Computed values

With r2SCAN, we obtain for trigonal Ta$_2$Mn$_4$O$_9$ (P$\bar{3}$c1) a calculated energy band gap of 2.5 eV. Measurements on it find a band gap of 3.5 eV (powder, UV-vis diffuse reflectance).